Calculated properties

* FeSrCO2 (space group P4/mmm), N_C, with 16.7% nitrogen: DFT-PBE density of states within about 0.4 eV of the Fermi level 0.356 states/eV per atom, spin polarisation near the Fermi level -23.22 %, net spin moment of the cell 10.68 μB, largest spin moment on one atom 2.399 μB
* Sb2Te3 (space group R-3m), Sn_Sb, (0001)-oriented, in-plane biaxial strain of -1%, 1 of 14 sites doped: PET-OMat-S+D3(BJ) (machine-learned potential) substitution energy -0.5 eV
* BiRh2Zr2Sb (space group R3m): PET-MAD-S 1.6 (machine-learned potential) bulk modulus 136 GPa
* VPtSi (space group P63/mmc): DFT-PBEsol density of states within about 0.2 eV of the Fermi level 0.953 states/eV per atom, spin polarisation near the Fermi level 10.02 %, largest spin moment on one atom 0.368 μB
* MoW2Si6 (space group I4/mmm), (110) face, 4.5 Å thick: DFT-PBEsol work function 4.5 eV
* rock-salt SrTe, (110) face, 9.5 Å thick: HSE06+D3(BJ) ionization potential 4.8 eV
* AlB2P3 (space group P3m1), Zn_Al, 1 of 4 replaced: optB88-vdW calculated gap between filled and empty levels 0.000 eV
* BiPtDy (space group F-43m), (110) face, 4.7 Å thick: DFT-PBEsol mean distance to the nearest neighbour 2.709 Å, distance between the film's outermost nuclei 2.649 Å, shortest distance between two atoms 2.658 Å
* NbTi3O8 (space group Cmmm), neutral O vacancy (site 2 of 3), 24-atom cell: GFN1-xTB (tight binding) density of states within about 0.4 eV of the Fermi level 0.787 states/eV per atom
* γ-ZrH: DFT-PBEsol lattice constant a 3.188 Å, lattice constant c 4.997 Å [expt.: a = 3.243, c = 4.948 Å (diffraction)]
* GaSc5N6 (space group P-62m): DFT-PBEsol density 4.098 g/cm³, mean distance to the nearest neighbour 2.070 Å, lattice constant a 6.304 Å, lattice constant c 4.456 Å, mean distance from Ga to its 4 nearest neighbours 2.076 Å, mean distance from Sc to its 4 nearest neighbours 2.145 Å
* AlInCu2O4 (space group P-3m1), Si_Al, 1 of 4 replaced: DFT-PBE lattice constant a 3.085 Å, lattice constant c 11.77 Å, mean distance from the doped site to its 6 nearest neighbours 1.891 Å, change in volume per atom -0.152 %
* AlInSb2 (space group R3m), Ge_Al, biaxial ε_∥ = +0.75% in (0001) ({111} in cubic indices), 1/7 substitution: PBEsol+D3 calculated gap between filled and empty levels 0.000 eV
* Ga5As3Sb2 (space group Cm), neutral As vacancy (site 3 of 3), 30-atom cell: DFT-PBEsol (remark: doubtful) net spin moment of the cell 0.398 μB, largest spin moment on one atom 0.025 μB
* Mg4P2Se (space group P4/mmm), Sb_Se, 1 of 4 replaced: DFT-PBE (remark: doubtful: it includes the strain energy of another functional's geometry) substitution energy 2.9 eV
* Al4P3As (space group Cm), (010) surface, 3.9 Å film: PBE+D3(BJ) ionization potential 5.9 eV